First-principles data

Task: estimate the PET-OMat-S (machine-learned potential) result for HfWZr2C4 [Pmmm].
Answer: volume 12.1 Å³/atom

Task: estimate the GGA-PBEsol result for IrGa2 [Fm-3m].
Answer: bulk modulus 152 GPa

Task: estimate the rVV10 result for HfWS2Te2 [P3m1].
Answer: lattice constant a 3.553 Å, lattice constant c 13.34 Å, density 7.763 g/cm³ and mean distance to the nearest neighbour 2.626 Å

Q: What does HSE give for CoTeI [Pmmn] (uniaxial [100] strain of +2.4%)?
A: The calculated band gap is 0.00 eV.

Task: estimate the PBEsol+SOC result for FePd2Cu [P4/mmm].
Answer: density of states within about 0.2 eV of the Fermi level 0.715 states/eV per atom, largest spin moment on one atom 3.016 μB and largest orbital moment on one atom, in size 0.074 μB

Q: What does PBEsol+U give for MoMn2O6 [P-31m]?
A: The net moment is 0.89 μB/atom.

Task: estimate the HSEsol result for CaNb2Pt2 [I4/mmm].
Answer: lowest optical phonon at the zone centre (negative if imaginary) 75.32 cm⁻¹

Q: What does r²SCAN give for Ba2CaMgZn2Se6 [C2/m]?
A: The energy of formation is -1.69 eV/atom.

Q: What does r²SCAN give for NbAl [Cm]?
A: The phonon-limited resistivity at 300 K is 127.5 μΩ cm.

Task: estimate the r²SCAN result for Rb2ZrCl2Br4 [C2/m] (uniaxial [010] strain of -2%).
Answer: calculated band gap 3.21 eV

Task: estimate the SCAN result for Sn2TeSe4S2 [C2] (remark: doubtful: it includes the strain energy of another functional's geometry).
Answer: energy of mixing from Sn2TeS6 and Sn2TeSe6 in the P-31m structure 2.766 meV/atom

Task: estimate the GGA-PBEsol result for SrPbO3 [R-3] (lattice fixed to that of BaPbO3).
Answer: calculated band gap 1.21 eV
Measurements on unstrained SrPbO3 (Pnma) find a band gap of 1.76 eV (optical).